LDA run on Na2AgNbO4 [I-42m] finished: average electronic part of the relative permittivity = 3.439, n_avg (long-wavelength limit, mean over directions) = 1.855, Δn (n_e − n_o) = -0.234
r2SCAN run on BaSi4O9 [P-6c2] finished: average electronic part of the relative permittivity = 2.754, n_avg (long-wavelength limit, mean over directions) = 1.659, Δn (n_e − n_o) = -0.025
r2SCAN run on low-cristobalite GaPO4 finished: average electronic part of the relative permittivity = 2.456, n_avg (long-wavelength limit, mean over directions) = 1.567; vs observed: GaPO4 (P3121): electronic permittivity = 2.57 (optical); GaPO4 (quartz type, P3121): refractive index = 1.603 (at 589 nm)
PBEsol run on Ag3AlGa2O6 [C2/m], +2% uniaxial strain along [001], other dimensions held (remark: doubtful) finished: average electronic part of the relative permittivity = 6.303, n_avg (long-wavelength limit, mean over directions) = 2.511
HLE16 run on Fr2ZnCdI6 [P-3m1] finished: average electronic part of the relative permittivity = 3.106, n_avg (long-wavelength limit, mean over directions) = 1.762, Δn (n_e − n_o) = 0.078
AK13 run on CsRbK4Te2H2 [I4/mmm], uniaxial strain ε = -4.5% along [110] finished: average electronic part of the relative permittivity = 3.062, n_avg (long-wavelength limit, mean over directions) = 1.750
r2SCAN run on NaLiLaScTe4 [P2/m] (remark: doubtful) finished: average electronic part of the relative permittivity = 7.522, n_avg (long-wavelength limit, mean over directions) = 2.743
PBEsol run on Ba3GeS3O2 [Cmm2] finished: average electronic part of the relative permittivity = 4.698, n_avg (long-wavelength limit, mean over directions) = 2.167
r2SCAN run on tetragonal zircon BiVO4 [I4_1/amd] finished: average electronic part of the relative permittivity = 5.332, n_avg (long-wavelength limit, mean over directions) = 2.309, Δn (n_e − n_o) = 0.320; vs observed: BiVO4 (phase not stated): refractive index = 2.45 (at 670 nm, mean index)
PBEsol run on Ga2AlAs2P [Cm] (remark: doubtful) finished: average electronic part of the relative permittivity = 10.97, n_avg (long-wavelength limit, mean over directions) = 3.312
PBEsol run on Cs2HfBr4I2 [I4/mmm] finished: average electronic part of the relative permittivity = 3.808, n_avg (long-wavelength limit, mean over directions) = 1.951, Δn (n_e − n_o) = 0.071
PBEsol run on Na2Al2PoTe3 [Fmm2] (remark: doubtful) finished: average electronic part of the relative permittivity = 8.595, n_avg (long-wavelength limit, mean over directions) = 2.932
r2SCAN run on Rb2ThAu2Te4 [C2/m] (remark: doubtful) finished: average electronic part of the relative permittivity = 6.566, n_avg (long-wavelength limit, mean over directions) = 2.562
SG4 run on vacancy-ordered double perovskite Rb2TiCl6 finished: average electronic part of the relative permittivity = 3.374, n_avg (long-wavelength limit, mean over directions) = 1.837, Δn (n_e − n_o) = 0.000
GAM run on Li2MgGeSe2S2 [C2] finished: average electronic part of the relative permittivity = 4.525, n_avg (long-wavelength limit, mean over directions) = 2.127
LDA run on fluorite-type SrCl2 [Fm-3m] finished: average electronic part of the relative permittivity = 3.064, n_avg (long-wavelength limit, mean over directions) = 1.750, Δn (n_e − n_o) = 0.000; vs observed: electronic permittivity = 2.72 (fluorite, low temperature), refractive index = 1.6
PBEsol run on NaAcTe2 [R-3m] finished: average electronic part of the relative permittivity = 6.887, n_avg (long-wavelength limit, mean over directions) = 2.624, Δn (n_e − n_o) = -0.248
PBEsol run on Sr3BeN2O [P4/mmm] (remark: doubtful) finished: average electronic part of the relative permittivity = 5.224, average κ_L at room temperature = 5.055 W/mK, lattice thermal conductivity κ_⊥ (normal to c) at room temperature = 5.890 W/mK, lattice thermal conductivity in the c direction at room temperature = 3.386 W/mK, mean phonon thermal conductivity κ_ph at room temperature, excluding phonon-isotope scattering = 5.069 W/mK, n_avg (long-wavelength limit, mean over directions) = 2.286
PBEsol run on Cu2ScGaSe4 [I-42m] (remark: doubtful) finished: average electronic part of the relative permittivity = 9.752, n_avg (long-wavelength limit, mean over directions) = 3.123
PBEsol run on CsRbTe2 [Pmc2_1] (remark: doubtful) finished: average electronic part of the relative permittivity = 6.387, n_avg (long-wavelength limit, mean over directions) = 2.527
AM05 run on Al2TaNbO8 [Immm] finished: average electronic part of the relative permittivity = 4.919, n_avg (long-wavelength limit, mean over directions) = 2.218
SG4 run on KRb3Br2Cl2F4 [Amm2] finished: average electronic part of the relative permittivity = 2.677, n_avg (long-wavelength limit, mean over directions) = 1.636
PBEsol run on Ba2SnS4 [P2_1/m] finished: average electronic part of the relative permittivity = 5.322, n_avg (long-wavelength limit, mean over directions) = 2.307
PBEsol run on K2BiIO6 [Fm-3m] finished: average electronic part of the relative permittivity = 5.598, n_avg (long-wavelength limit, mean over directions) = 2.366, Δn (n_e − n_o) = 0.000
r2SCAN run on KLuTe2 [R-3m] finished: average electronic part of the relative permittivity = 5.909, n_avg (long-wavelength limit, mean over directions) = 2.431
PBEsol run on MgZn5Se2Te4 [P3m1] (remark: doubtful) finished: average electronic part of the relative permittivity = 7.849, average κ_L at room temperature = 8.351 W/mK, lattice thermal conductivity κ_⊥ (normal to c) at room temperature = 9.422 W/mK, lattice thermal conductivity in the c direction at room temperature = 6.208 W/mK, mean phonon thermal conductivity κ_ph at room temperature, excluding phonon-isotope scattering = 8.632 W/mK, n_avg (long-wavelength limit, mean over directions) = 2.802
N12 run on BeZn3S4 [P-43m] finished: average electronic part of the relative permittivity = 5.339, n_avg (long-wavelength limit, mean over directions) = 2.311, Δn (n_e − n_o) = 0.000
LDA run on BeBiO3 [R3] (remark: doubtful) finished: average electronic part of the relative permittivity = 6.740, n_avg (long-wavelength limit, mean over directions) = 2.596
PBEsol run on MgGe2S2Se [Immm] (remark: doubtful) finished: average electronic part of the relative permittivity = 20.52, n_avg (long-wavelength limit, mean over directions) = 4.530
r2SCAN+D3(BJ)-ATM run on CsRbK2I4 [P2/m], under 4 GPa pressure finished: average electronic part of the relative permittivity = 3.078, n_avg (long-wavelength limit, mean over directions) = 1.754
PBEsol run on B4PAsSb2 [I-42m] (remark: doubtful) finished: average electronic part of the relative permittivity = 10.90, n_avg (long-wavelength limit, mean over directions) = 3.302
PBEsol run on SrCa3O4 [P-43m] finished: average electronic part of the relative permittivity = 3.379, n_avg (long-wavelength limit, mean over directions) = 1.838, Δn (n_e − n_o) = 0.000